As measured, unstrained AlAs (zincblende, F-43m) has a bulk modulus of 77 GPa. When wurtzite AlAs (space group P63mc) (on the lattice of GaAs) is calculated with PBEsol, the bulk modulus B is 76 GPa.
We ran SCAN on Ba₂BiNbO₆ (space group P4/mmm, #123) (remark: doubtful: it includes the strain energy of another functional's geometry) and found that its formation energy is -2.53 eV per atom.
When Ni2AuSn (space group Fm-3m) is calculated with SCAN, the electronic DOS in a window of about ±0.2 eV centered on the Fermi energy is 0.494 states/eV per atom and the Fermi velocity averaged over the Fermi surface is 7.163 10⁵ m/s.
When Ni₂AuIn₃ (space group Cmmm, #65) is calculated with r2SCAN, the lattice parameter a is 5.590 Å, the cell parameter along the b axis is 9.081 Å, the lattice constant c is 4.432 Å, the crystal density is 9.726 g/cm3 and the avg. NN distance rNN is 2.665 Å.
When a free-standing 2D crystal of Bi₂Ga₂SeTe₂S₃ is calculated with PBE+D4 (remark: doubtful), the ionization potential is 5.32 eV.
We ran r2SCAN on GaAlN₂ (space group P3m1, #156) ((0001) in-plane biaxial strain of +3%) and found that its electron band mass is 0.23 m0.
We ran LDA on W₂Mo₂SeTe₇ (space group P3m1, #156) and found that its directional harmonic mean hole mass ⟨1/mh*⟩⁻¹ is 1.418 m0.
When TiNb₃Ru₄ (space group P4/mmm, #123) ((001) in-plane biaxial strain of -3.6%) is calculated with SevenNet-0 (machine-learned potential), the average volume per atom is 15.7 Å^3/atom.
When K₆TaNbSe₈ (space group R3, #146) is calculated with revPBE (remark: doubtful: it includes the strain energy of another functional's geometry), the formation energy is -1.09 eV per atom.
We ran PBE on PtMg₂ (space group Fm3̄m, #225) and found that its average volume per atom is 20.6 Å^3/atom.
We ran EAM (force field) on Co3Cu (space group Cmmm) and found that its arithmetic mean of the Voigt and Reuss shear moduli is 62.08 GPa, its Hill-averaged Young's modulus is 165.7 GPa, its ν_VRH is 0.334, its longitudinal wave velocity of the polycrystalline aggregate is 5.313 km/s, its speed of sound (shear waves, polycrystal) is 2.651 km/s and its elastic Debye temperature θD is 394.6 K.
When Cu₆AlGa (space group Pmm2, #25) is calculated with LDA, the electronic DOS in a window of about ±0.2 eV centered on the Fermi energy is 0.314 states/eV per atom.
We ran PBEsol on Al₄Ta₃C₆ (space group R3̄m, #166) and found that its electronic DOS in a window of about ±0.4 eV centered on the Fermi energy is 0.216 states/eV per atom.
Experiment gives HfSiO4 (I41/amd) a formation enthalpy of -2050 kJ/mol (powder, 298 K, drop solution calorimetry). When hafnium(IV) silicate (space group P2, #3) is calculated with SevenNet-l3i5+D3(BJ) (machine-learned potential), the formation energy is -3.04 eV per atom.
We ran PBEsol on SnSiGe₂ (space group P3m1, #156) and found that its formation energy is 0.10 eV per atom.
We ran PBE on anti-K2NiF4-type Ca₄As₂O (-1% uniaxial deformation along [001]) and found that its directional harmonic mean hole mass ⟨1/mh*⟩⁻¹ is 0.406 m0.
We ran r2SCAN on a free-standing 2D crystal of carbon (isotropic in-plane strain of +2%) and found that its avg. NN distance rNN is 1.447 Å, its geometric thickness (center to center of the outermost atoms) is 0.000 Å, its shortest C–X distance (X in the first shell) is 1.447 Å and its longest C bond length in the first coordination shell is 1.447 Å.
When MgSnAs₂ (space group R3m, #160) is calculated with LDA (remark: doubtful), the electronic DOS in a window of about ±0.2 eV centered on the Fermi energy is 0.072 states/eV per atom.
We ran PBE on InGa₅P₃As₃ (space group P3m1, #156) (under an applied pressure of 3 GPa) and found that its average volume per atom is 22.2 Å^3/atom.
When sodium technetate(VII) (space group I4₁/a, #88) (under an applied pressure of 3 GPa) is calculated with mBJ, the theoretical minimum vertical band gap is 3.422 eV.
When ScGa₃O₆ (space group Cm, #8) is calculated with PBE, the average volume per atom is 11.6 Å^3/atom.
We ran PBEsol on Yb₂RbTlS₂Se₂ (space group R3m, #160) ((0001) in-plane biaxial strain of -2.4%) (remark: doubtful) and found that its electronic DOS in a window of about ±0.2 eV centered on the Fermi energy is 1.537 states/eV per atom and its energy relative to the unstrained structure is 6.499 meV atom⁻¹.
We ran PBE+D3(BJ) on SbAsP2 (space group P1) (+6.75% shear strain between [010] and [100]) and found that its avg. NN distance rNN is 2.419 Å, its shortest Sb–X distance (X in the first shell) is 2.558 Å and its longest Sb bond length in the first coordination shell is 2.607 Å.
Experiment gives Si2Ni (Fm-3m) a volume of 13.17 Å³/atom (diffraction). When fluorite-type Si₂Ni is calculated with MACE-MPA-0 (machine-learned potential), the average volume per atom is 13.5 Å^3/atom.